First-principles data

Mn3Rh4Si [I4/mmm]; r2SCAN meta-GGA; volume: 14 Å3/atom
BaSrPdIn [R3m]; r²SCAN+rVV10; volume: 39 Å3/atom
orthorhombic Ni5ZnB2 [Immm, orthorhombic]; r2SCAN meta-GGA; volume: 10 Å3/atom
MnAu14Al [P4/mmm]; r2SCAN meta-GGA; volume: 17 Å3/atom
tetragonal LaAu4Ge2 [P4_2/mnm, tetragonal]; r2SCAN meta-GGA; volume: 20 Å3/atom
monoclinic ordered Y2Te0.5Se2.5 [C2/m, monoclinic]; r²SCAN+rVV10; volume: 30 Å3/atom
orthorhombic FrLi2H3 [Cmcm, orthorhombic]; r2SCAN meta-GGA; volume: 19 Å3/atom
K2NiPuO6 [I4/mmm]; r²SCAN+U; volume: 13 Å3/atom
tetragonal CaFe2Al2B [P4/mmm, tetragonal]; r2SCAN meta-GGA; volume: 15 Å3/atom
tetragonal Ba5AgZn4 [P4/mmm, tetragonal]; r2SCAN meta-GGA; volume: 34 Å3/atom
monoclinic C7H4O6Ru [P2_1/c, monoclinic]; r²SCAN+rVV10; volume: 12 Å3/atom
orthorhombic Nb6WMo5 [Immm, orthorhombic]; r2SCAN meta-GGA; volume: 17 Å3/atom
tetragonal Zr3Fe2Cu [P4/mmm, tetragonal]; r2SCAN meta-GGA; volume: 17 Å3/atom
MgIn2Sn5 [Imm2]; r2SCAN meta-GGA; volume: 26 Å3/atom
trigonal RbSrScCl6 [P-31c, trigonal]; r²SCAN+rVV10; volume: 32 Å3/atom
triclinic C14H13AgBF4N5 [P-1, triclinic]; r²SCAN+rVV10; volume: 10 Å3/atom
orthorhombic Ba2TiSe3S [Immm, orthorhombic]; r²SCAN+rVV10; volume: 28 Å3/atom
orthorhombic Ca2LaZn3 [Cmmm, orthorhombic]; r2SCAN meta-GGA; volume: 25 Å3/atom
tetragonal Sr2ScMg3Sn4 [P-4m2, tetragonal]; r2SCAN meta-GGA; volume: 28 Å3/atom
Sc4PbC2S [P-6m2]; r2SCAN meta-GGA; volume: 17 Å3/atom
monoclinic Ac2Cu2O5 [C2/m, monoclinic]; r2SCAN meta-GGA; volume: 15 Å3/atom
monoclinic Nd2B6O10(OH)4·H2O [C2/c, monoclinic]; r²SCAN+rVV10; volume: 9 Å3/atom; vs experiment: volume = 9.48 Å³/atom (293 K, diffraction)
tetragonal LaIr2GaSi [P4/nmm, tetragonal]; r2SCAN meta-GGA; volume: 18 Å3/atom
ThCr2Si2-type SrCo2Si2 [I4/mmm]; r2SCAN meta-GGA; volume: 17 Å3/atom